First-principles data

formula	space group	system	theory	remark	result	experiment
hexagonal diamond silicon	-	-	CHGNet 0.3.0 (machine-learned potential)	-	Voigt–Reuss–Hill shear modulus 46.85 GPa; Hill-averaged Young's modulus 118.6 GPa; stiffness matrix element C11 144.4 GPa; stiffness matrix element C12 58.73 GPa; stiffness matrix element C13 47.58 GPa; stiffness matrix element C33 162.8 GPa	Si (Fd-3m): shear modulus 65 GPa (single crystal, approximate), Young's modulus 160 GPa (298 K)
iron palladium	R-3m, no. 166	-	r2SCAN meta-GGA	-	volume per atom 13.8 Å^3/atom	-
theta-tantalum nitride	P-6m2, no. 187	(0001) in-plane biaxial strain of -0.5%	CHGNet 0.3.0 (machine-learned potential)	-	energy difference ΔE with respect to the unstrained lattice 0.539 meV/atom; half-trace of the in-plane stress tensor (compression negative) -1.713 GPa	-
BaGaGeH	P3m1, no. 156	-	PET-OMat-S (machine-learned potential)	-	formation energy per atom -0.49 eV per atom	-
bismuth	Fm-3m, no. 225	-	r2SCAN meta-GGA	-	calculated electronic band gap 0.00 eV	Bi (phase not stated): band gap 0.8 eV (monolayer, planar honeycomb bonded to SiC(0001), topologically nontrivial gap)
CSi3	P3m1, no. 156	-1.2% [0001] uniaxial strain	DFT (PBEsol)	-	volume per atom 14.4 Å^3/atom	-
CrMoO6	P21/m	-	DFT (PBE)	doubtful: it includes the strain energy of another functional's geometry	formation energy per atom -1.66 eV per atom	-
Mg3Al2S6	R3, no. 146	-	DFT (PBE)	-	electron band mass 0.30 mₑ	-
Rb5AgTe3	P-62m, no. 189	at a pressure of 2 GPa	DFT-LDA	-	harmonic average of the effective mass of holes over crystal directions 1.130 mₑ	-
NbWO5	I4mm	on the lattice of TiWO5	r2SCAN meta-GGA	-	nearest-neighbor distance averaged over all atoms 1.836 angstrom; average distance from the Nb site to its 5 nearest neighbors 1.893 angstrom	-
Ca6CN2Te	P4/mmm, no. 123	-	DFT (PBEsol)	-	volume per atom 20.4 Å^3/atom	-
In2Ga2AlN5	C222, no. 21	-	HSE06@PBE	-	calculated electronic band gap 1.65 eV	-
InGa2As3	P3m1, no. 156	-	optB88-vdW	-	formation energy per atom -0.29 eV per atom	-
Pb2SSe	P4/mmm	-1.2% biaxial strain in the (110) plane	DFT-LDA	-	calculated electronic band gap 0.00 eV	unstrained PbS0.5Se0.5 (alloy, Fm-3m): band gap 0.33 eV (300 K)
8H-zinc sulphide	P63mc, no. 186	(0001) in-plane biaxial strain of +1%	DFT (PBEsol)	-	electron band mass 0.17 mₑ	unstrained ZnS (F-43m): electron mass 0.2 m_e (infrared cyclotron resonance in pulsed fields)
CoPt2NiSi4	Pm, no. 6	-	DFT (PBEsol)	-	volume per atom 13.2 Å^3/atom	-